DFT results

According to r²SCAN, the point defect Sn_Sb in AlInPSb (#26) (1/8 substitution) has a lattice constant a of 4.121 Å, a lattice constant b of 7.439 Å, a lattice constant c of 7.068 Å and a change in volume per atom of -0.156 %.
At the PBEsol level, NiCrSrP2 (#119) shows a lattice constant a of 3.792 Å and a lattice constant c of 11.58 Å.
According to HSE06, ZnCdMg2Se4 (#8) has a lattice constant a of 7.258 Å, a lattice constant b of 4.190 Å, a lattice constant c of 13.96 Å, a density of 4.307 g/cm³, a mean distance to the nearest neighbour of 2.545 Å and a mean distance from Cd to its 4 nearest neighbours of 2.633 Å.
At the r²SCAN level, Te substituting for S (site 3 of 4) in In5S7 (C2/m) (1 in 21) shows a lattice constant a of 12.72 Å, a lattice constant b of 3.819 Å, a lattice constant c of 11.61 Å, a mean distance from the doped site to its 4 nearest neighbours of 2.950 Å and a change in volume per atom of 1.742 %.
According to r²SCAN, Pt4Ag5 (I4/mmm) has a lattice constant a of 8.579 Å and a lattice constant c of 3.981 Å.
According to r²SCAN+D3(BJ), Y substituting for Mo in 3R-MoS2 (R3m) (1 in 12) has a lattice constant a of 3.239 Å, a lattice constant c of 18.14 Å, a mean distance from the doped site to its 6 nearest neighbours of 2.621 Å and a change in volume per atom of 2.641 %.
At the r²SCAN level, Al4CuNiRu2 (#8) shows a lattice constant a of 5.680 Å, a lattice constant b of 5.681 Å and a lattice constant c of 6.962 Å.
At the r²SCAN level, the point defect Sn_C (next to 4 Nb) in Nb2ZrSi2C5 (#156) (1/20 substitution) shows a lattice constant a of 3.281 Å, a lattice constant c of 14.36 Å, a mean distance from the doped site to its 4 nearest neighbours of 2.673 Å and a change in volume per atom of 2.576 %.
At the PBEsol level, Y substituting for Mn (14-fold site) in Mn3N2 (P4/mmm) (1 in 24) shows a lattice constant a of 2.830 Å, a lattice constant c of 12.03 Å, a mean distance from the doped site to its 2 nearest neighbours of 2.183 Å and a change in volume per atom of 5.220 %.
At the r²SCAN level, NiIrTa2Si4 (#6) shows a lattice constant a of 5.963 Å, a lattice constant b of 2.911 Å, a lattice constant c of 6.631 Å, a density of 10.46 g/cm³, a mean distance to the nearest neighbour of 2.443 Å and a mean distance from Ir to its 6 nearest neighbours of 2.470 Å.
According to r²SCAN, the point defect Mg_Si in AlCo2Si2 (#164) (8.33% Mg substitution) has a lattice constant a of 3.909 Å, a lattice constant c of 4.632 Å, a mean distance from the doped site to its 11 nearest neighbours of 2.627 Å and a change in volume per atom of 1.904 %.
According to r²SCAN, the point defect Br_Te (site 3 of 4) in Zn5Mg3Se4Te4 (#6) (1/8 substitution) has a lattice constant a of 10.14 Å, a lattice constant b of 4.286 Å, a lattice constant c of 10.13 Å, a mean distance from the doped site to its 4 nearest neighbours of 2.925 Å and a change in volume per atom of 1.211 %.
At the r²SCAN level, the point defect Pd_Pt in filled skutterudite Pt4BaGe12 (1/8 substitution) shows a lattice constant a of 8.720 Å, a mean distance from the doped site to its 6 nearest neighbours of 2.537 Å and a change in volume per atom of 0.050 %.
At the HSE06 level, ScNaAs2O7 (#5) shows a lattice constant a of 6.963 Å, a lattice constant b of 8.767 Å and a lattice constant c of 4.834 Å. In experiments on it, a = 6.959, b = 8.712, c = 4.817 Å (single crystal, 293 K, single-crystal X-ray diffraction, on the paper's own axes).
At the r²SCAN level, the point defect Ag_Rh (site 1 of 2) in Rh2Sr (#194) (12.5% Ag substitution) shows a lattice constant a of 5.455 Å, a lattice constant c of 9.070 Å, a mean distance from the doped site to its 6 nearest neighbours of 2.847 Å and a change in volume per atom of 2.801 %.
According to r²SCAN, Bi2Sr2O2Te3 (#12) has a lattice constant a of 14.43 Å, a lattice constant b of 4.298 Å and a lattice constant c of 9.745 Å.
According to r²SCAN+rVV10, CdI2-type ZrTe2 has a lattice constant a of 3.981 Å and a lattice constant c of 6.740 Å. Experimentally, it has a = 3.95, c = 6.63 Å (octahedral, metal-rich sample).
At the r²SCAN level, the point defect Ge_C (next to 6 Zr) in Zr3Hf3C2N4 (#156) (1/6 substitution) shows a lattice constant a of 3.286 Å, a lattice constant c of 16.10 Å, a mean distance from the doped site to its 6 nearest neighbours of 2.511 Å and a change in volume per atom of 3.103 %.
According to PBEsol, TbCu4In (F-43m) has a lattice constant a of 7.134 Å.
According to r²SCAN, the point defect Hf_Ti (site 1 of 3) in Ta3Ti5C4 (#160) (1/20 substitution) has a lattice constant a of 6.121 Å, a lattice constant c of 15.02 Å, a mean distance from the doped site to its 3 nearest neighbours of 2.258 Å and a change in volume per atom of 0.677 %.
At the r²SCAN level, the point defect Ir_Pt (site 3 of 4) in Pt9RuMg2 (#123) (1/18 substitution) shows a lattice constant a of 3.902 Å, a lattice constant c of 11.82 Å, a mean distance from the doped site to its 12 nearest neighbours of 2.762 Å and a change in volume per atom of -0.316 %.
According to r²SCAN, GaFe2CrC (#123) has a lattice constant a of 3.796 Å and a lattice constant c of 3.977 Å.
At the r²SCAN level, HfSnGe2O8 (Imm2) shows a lattice constant a of 6.504 Å, a lattice constant b of 6.560 Å and a lattice constant c of 6.110 Å.
According to r²SCAN, the point defect B_C in Hf4SiC2 (#11) (1/8 substitution) has a lattice constant a of 3.387 Å, a lattice constant b of 11.56 Å, a lattice constant c of 5.814 Å, a mean distance from the doped site to its 6 nearest neighbours of 2.350 Å and a change in volume per atom of 0.923 %.
According to HSE06, Pb4SeTe3 (Pm) has a lattice constant a of 7.729 Å, a lattice constant b of 4.461 Å and a lattice constant c of 8.031 Å.
According to r²SCAN+D3(BJ), the point defect Bi_Sn (site 4 of 7) in Sn7MgO8 (#107) (1/14 substitution) has a lattice constant a of 3.797 Å, a lattice constant c of 37.32 Å, a mean distance from the doped site to its 4 nearest neighbours of 2.247 Å and a change in volume per atom of -2.037 %.
At the r²SCAN level, the point defect Bi_Ge in Cu2SrGeSe4 (#40) (1/4 substitution) shows a lattice constant a of 10.88 Å, a lattice constant b of 10.78 Å, a lattice constant c of 6.675 Å, a mean distance from the doped site to its 4 nearest neighbours of 2.737 Å and a change in volume per atom of 2.352 %.
At the r²SCAN level, the point defect Sb_Si in HfGeSiN4 (#24) (1/4 substitution) shows a lattice constant a of 6.319 Å, a lattice constant b of 7.310 Å, a lattice constant c of 7.146 Å, a mean distance from the doped site to its 4 nearest neighbours of 2.114 Å and a change in volume per atom of 6.104 %.
At the r²SCAN level, the point defect Mo_Co in CoPdO2 delafossite (1/7 substitution) shows a lattice constant a of 2.866 Å, a lattice constant c of 17.94 Å, a mean distance from the doped site to its 6 nearest neighbours of 2.021 Å and a change in volume per atom of 3.666 %.
At the r²SCAN level, Mg substituting for Ag in Pd5AgSi (P4/mmm) (1 in 4) shows a lattice constant a of 3.958 Å, a lattice constant c of 6.866 Å, a mean distance from the doped site to its 12 nearest neighbours of 2.817 Å and a change in volume per atom of -0.168 %.
At the r²SCAN level, NbW3Ni4Ge4 (Pm) shows a lattice constant a of 6.247 Å, a lattice constant b of 3.627 Å, a lattice constant c of 7.195 Å, a density of 11.92 g/cm³, a mean distance to the nearest neighbour of 2.425 Å and a β of the conventional cell of 90.92 °.
At the r²SCAN level, Li substituting for Pd (12-fold site) in Pd5InGe (P4/mmm) (1 in 20) shows a lattice constant a of 4.028 Å, a lattice constant c of 6.932 Å, a mean distance from the doped site to its 12 nearest neighbours of 2.830 Å and a change in volume per atom of -0.237 %.